Calculated properties

## Sc₂InAlN₄ [#166]
DFT (PBE) results
calculated energy gap: 1.40 eV

## BaSrHf₂O₆ [#44]
DFT (PBE) results
calculated E_g^dir: 3.919 eV

## γ-Si3N4 [Fd-3m], -2.4% biaxial strain in the (001) plane
HSE06@PBE results
calculated E_g^dir: 4.629 eV
experimental value: unstrained Si3N4 (Fd-3m): band gap 5.05 eV

## Rb₂O₆IBr [#8], at the lattice parameters of Cs₂O₆IBr
DFT (PBEsol) results
mean bond length between the Rb site and its 12 nearest neighbours: 3.304 Å

## Tm₃Fe₂Si₃ [#63]
DFT (PBE) results
a-axis lattice constant: 4.054 Å
unit-cell parameter b: 10.34 Å
lattice constant c: 13.43 Å

## Ti₃S₂Se₄ [#164]
RPBE results
remark: doubtful: it includes the strain energy of another functional's geometry
formation energy: -1.05 eV per atom

## GeSi2N4 [Pm]
GFN1-xTB (tight binding) results
remark: doubtful
electron band mass: 1.31 m_e

## 19H-SiC [#156], under biaxial strain of -2.4% in the (0001) plane
Vashishta (force field) results
ΔE vs. the undeformed cell: 18.05 meV/atom
mean in-plane stress σ_∥ (positive = tensile): -12.19 GPa

## Cs4NbPtF12 [P-3m1]
SevenNet-l3i5 (machine-learned potential) results
bulk modulus: 11 GPa

## AuCuSb₂ [#164]
MS2 results
electronic DOS in a window of about ±0.2 eV centered on the Fermi energy: 0.434 states/eV per atom
avg. Fermi velocity v_F: 8.043 10⁵ m/s

## Pb₃Si₅C₄Ge₄ [#6]
DFT (PBEsol) results
V/N: 17.4 Å³/atom

## AlCu [Imma]
PET-MAD-S 1.6 (machine-learned potential) results
relative energy E_rel (reference: R-3m ordering): 4.203 meV/atom

## SnS [#186]
CHGNet 0.3.0 (machine-learned potential) results
energy relative to the Pnma phase: 59.58 meV/atom

## La₂GeBr₂, 2D form
DFT (PBEsol) results
IP: 4.67 eV

## GeBi2S2Te2, sheet
DFT (PBE) results
calculated energy gap: 0.28 eV

## MgZn4O5 [I-4m2], +1% biaxial strain in the (110) plane
DFT (PBEsol) results
a-axis lattice constant: 3.226 Å
lattice constant c: 22.86 Å
volumetric mass density: 5.106 g/cm³
average nearest-neighbor distance ⟨d_NN⟩: 1.975 Å
shortest O nearest-neighbour distance: 1.969 Å
largest O–ligand distance in the first coordination shell: 1.982 Å

## MnFe3 [Pmm2], +0.8% biaxial strain in the (010) plane
DFT (PBEsol) results
V/N: 10.0 Å³/atom

## CoNi₂Cu₄ [#44], ε = +2.25% along [010], all other strain components zero
DFT (PBE) results
electronic DOS in a window of about ±0.2 eV centered on the Fermi energy: 1.052 states/eV per atom
spin polarization near the Fermi level: -59.49 %
largest atomic spin magnetic moment: 1.654 μ_B
ΔE vs. the undeformed cell: 3.544 meV/atom
uniaxial stress σ (positive in tension): 4.494 GPa

## MgIn [#187]
DFT (PBE) results
lowest optical phonon frequency at Γ (imaginary shown as negative): 102.3 1/cm

## C15b MgCu₄Sn, pressure: 16 GPa
DFT (PBE) results
V/N: 13.2 Å³/atom

## GeS₂ [#205]
DFT-LDA results
electronic DOS in a window of about ±0.4 eV centered on the Fermi energy: 0.405 states/eV per atom
energy relative to the I-42d phase: 276.8 meV/atom

## Ga₂AlSb₃ [#44], pressure: 1.5 GPa
GLLB-SC results
calculated energy gap: 0.89 eV

## Bi₂CoAlO₆ [#25]
SCAN results
remark: not the ground state
largest atomic spin magnetic moment: 2.977 μ_B

## NbBSi2 [R3m]
WC results
remark: doubtful: it includes the strain energy of another functional's geometry
formation energy: 0.04 eV per atom

## EuCo2Al9 [P6/mmm], at 15 GPa
DFT (PBEsol) results
largest atomic spin magnetic moment: 6.694 μ_B

## Pb₂ZrTiO₆ [#25], under biaxial strain of -0.5% in the (001) plane
DFT-LDA results
calculated energy gap: 2.24 eV

## Pb₂TiHfO₆ [#123]
SevenNet-l3i5 (machine-learned potential) results
bulk modulus: 169 GPa

## Mg₃Cd₃SeTe₅ [#156], under biaxial strain of +3.6% in the (10-10) plane
DFT (PBEsol) results
V/N: 33.8 Å³/atom

## BiSb₃Se₆, 2D form, in-plane ε_xx = ε_yy = +2.25%
revPBE results
calculated E_g^dir: 0.872 eV

## Ge₃Si₃N₈ [#9], under biaxial strain of +3% in the (010) plane
DFT (PBE) results
remark: doubtful
hole effective mass m_h* harmonically averaged over directions: 1.644 m_e

## zinc-blende SiGe [#216], under biaxial strain of -2.25% in the (001) plane
GFN1-xTB (tight binding) results
ΔE vs. the undeformed cell: 8.926 meV/atom
mean in-plane stress σ_∥ (positive = tensile): -2.801 GPa

## PbSe [#63], +2.4% [100] uniaxial strain
rev-vdW-DF2 results
V/N: 29.0 Å³/atom
experimental value: unstrained PbSe (Fm-3m): volume 28.71 Å³/atom (diffraction)